Calculated properties

At the GGA-PBE level, BaCO3 (P21/m) shows a calculated band gap of 4.09 eV.
Experiment gives Ga1.5Fe0.5O3 (alloy, C2/m) a band gap of 2.78 eV (film, doped, optical transmission). According to r²SCAN, Ga$_{3}$FeO$_{6}$ (Cm, no. 8) has a calculated band gap of 1.84 eV.
At the HSE level, YRb$_{3}$F$_{6}$ (P$\bar{3}$1c, no. 163) shows a calculated band gap of 8.13 eV.
At the HSE level, GaNaSeS (Cc, no. 9) shows a calculated band gap of 3.27 eV.